Calculated properties

The (0001) facet of Au2 Sn3 (P63/mmc, no. 194) (6.6 Å thick) was studied in SG4, where its DOS near E_F (about ±0.2 eV) equals 0.525 states/eV per atom.
Co1 Ni1 Pd1 (C2/m, no. 12) was studied in r²SCAN-L, where its calculated energy band gap equals 0.00 eV.
Within DFT-HSE06, the (11-20) facet of Cr1 Mo1 N4 V2 (P3m1, no. 156) (4.1 Å thick) is found to have a WF of 4.08 eV.
A sheet of NbTi2Mo2S10 (Cm) (1 layer) was studied in HSE03, where its calculated energy band gap equals 0.00 eV.
Within r²SCAN+D4, the (010) surface of BaCu2Te2 (Pnma) (8.8 Å film) is found to have an E_vac − E_VBM of 3.86 eV.
A neutral Ti vacancy in TiV2Sn (P42/mmc) (32-atom cell) was studied in DFT-r2SCAN, where its max. displacement of host atoms equals 0.262 angstrom.
Within DFT-PBEsol, B1 Cr1 Zr1 (P4/nmm, no. 129) is found to have a lowest zone-center optical phonon frequency (negative if imaginary) of 189.9 1/cm.
V_Hf^0 (site 7 of 7) in C6 Hf7 N2 Ta1 (Cm, no. 8) (48-atom supercell) was studied in DFT-r2SCAN, where its average displacement of first-nearest-neighbor atoms away from the defect site equals 0.102 angstrom and its max. displacement of host atoms equals 0.111 angstrom.
Within optB86b-vdW, the (100) facet of Ge1 Hf1 O4 (I41/amd, no. 141) (10.0 Å thick) (remark: doubtful: it includes the strain energy of another functional's geometry) is found to have a surface energy per unit area of 1.06 J m⁻².
Mg2 Sr1 Zn9 (C2/m, no. 12) was studied in DFT-HSE06, where its DOS near E_F (about ±0.4 eV) equals 0.257 states/eV per atom.
Within DFT-PBEsol, Hf_Sc (next to 4 Au and 4 Cu) in Au2 Cu1 Sc3 (P-3m1, no. 164) (16.7% Hf doping) is found to have a DOS near E_F (about ±0.4 eV) of 0.884 states/eV per atom.
Within r²SCAN+SOC, Ca substituting for Ba in BaPdNiZn (R3m) (1 in 8) is found to have a DOS near E_F (about ±0.4 eV) of 0.528 states/eV per atom.
In experiments on YTiO3 (Pnma), a = 5.69, b = 7.583, c = 5.318 Å (orthorhombic perovskite (GdFeO3-type), single crystal, 20 K, Pnma setting, synchrotron single-crystal X-ray diffraction, on the paper's own axes). GdFeO3-type YTiO3 was studied in DFT-PBEsol, where its length of lattice vector a equals 5.651 angstrom, its length of lattice vector b equals 7.573 angstrom and its cell parameter along the c axis equals 5.264 angstrom.
Within DFT-PBEsol, Sb_Ge (4-fold site) in Ge2 Ir1 Ti2 (C2/m, no. 12) (sublattice concentration 1/12) is found to have a DOS near E_F (about ±0.4 eV) of 0.665 states/eV per atom.
Au1 Bi1 Sr1 (F-43m, no. 216) was studied in SevenNet-l3i5 (machine-learned potential), where its G_Hill equals 4.01 GPa, its Young's modulus (Voigt–Reuss–Hill average) equals 11.70 GPa, its elastic constant C11 equals 62.23 GPa, its elastic constant C12 equals 38.07 GPa, its elastic constant C44 equals 1.49 GPa and its isotropic Poisson ratio (VRH) equals 0.458.
Within r²SCAN+rVV10, O substituting for N in r-BN (R3m) (1 in 32) is found to have an energy of substitution of 1.68 eV.
Cu2TiSeTe2 (Cmc21) was studied in DFT (LDA) (remark: doubtful: it includes the strain energy of another functional's geometry), where its heat of formation equals -0.29 eV per atom.
Ca1 Ir2 Zn4 (I4/mmm, no. 139) was studied in PET-OMAD-S (machine-learned potential), where its heat of formation equals -0.29 eV per atom.
A neutral Te interstitial in Y8Ge5Te (I-4) (28-atom cell) was studied in DFT-HSE06, where its DOS near E_F (about ±0.4 eV) equals 0.527 states/eV per atom.
Within r²SCAN+D3(BJ)+SOC, the (001) facet of Cu6 Pt5 Zn1 (Immm, no. 71) (11.4 Å thick) (remark: doubtful: it includes the strain energy of another functional's geometry) is found to have a surface energy per unit area of 2.47 J m⁻².
Within DFT-r2SCAN, IrRuPt8Ni2Si8 (Pm) is found to have a DOS near E_F (about ±0.4 eV) of 0.398 states/eV per atom and an alloy formation enthalpy from the Amm2 parent compounds RuPt4NiSi4 and IrPt4NiSi4 of -1.118 meV atom⁻¹.
The (11-20) facet of Ir3 Sn2 Ti2 (R3m, no. 160) (4.4 Å thick) was studied in DFT-HSE06, where its calculated energy band gap equals 0.00 eV.
Zn_Sc in rock-salt ScS (12.5% Zn doping) was studied in WC, where its DOS near E_F (about ±0.4 eV) equals 0.599 states/eV per atom.
Within MVS, Ti substituting for W (site 2 of 2) in WMoS3Se (P-6m2) (1 in 6) (remark: doubtful: the moment doesn't fit the electron count, so bands are partly filled on this k-mesh) is found to have a net magnetic moment of the simulation cell (spin only) of 0.728 μ_B and a maximum local spin moment of 0.159 μ_B.
The (110) surface of In3Se2S2 (C2/m) (7.4 Å film) was studied in DFT-HSE06, where its DOS near E_F (about ±0.2 eV) equals 0.334 states/eV per atom.
Within DFT-PBEsol, Hf_Nb^0 (site 2 of 5) in Hf1 Nb11 (C2/m, no. 12) (36-atom supercell, Nb-rich conditions) is found to have a formation enthalpy of -0.02 eV.
Within DFT (LDA), Ag1 Ga2 Se4 (P-42m, no. 111) is found to have a DOS near E_F (about ±0.4 eV) of 0.426 states/eV per atom.
Experimentally, PbO2 (plattnerite, P42/mnm) has a formation enthalpy of -277.4 kJ/mol, or -0.9584 eV/atom (298.15 K). Within DFT-HSE06, pyrite-type PbO2 (Pa-3) (remark: doubtful: it includes the strain energy of another functional's geometry) is found to have a heat of formation of -0.74 eV per atom.
The (110) facet of Mn1 V3 (Fm-3m, no. 225) (6.1 Å thick) was studied in DFT-r2SCAN, where its DOS near E_F (about ±0.2 eV) equals 1.251 states/eV per atom.
Within DFT-PBEsol, Si_i^0 in La1 Pd1 Rh1 Si2 (I-4m2, no. 119) (supercell size: 25 atoms, reference: pure elements) is found to have a formation enthalpy of 2.59 eV.
O substituting for P in La8As3P3N (R-3m) (1 in 6) was studied in DFT-r2SCAN, where its DOS near E_F (about ±0.4 eV) equals 0.549 states/eV per atom.
Within DFT (LDA), Cl_S (next to 3 Cr and 1 Mg) in Cr3 In1 Mg2 S8 (R-3m, no. 166) (sublattice concentration 1/16) (remark: not the ground state) is found to have a net magnetic moment of the simulation cell (spin only) of 18.97 μ_B and a maximum local spin moment of 3.463 μ_B.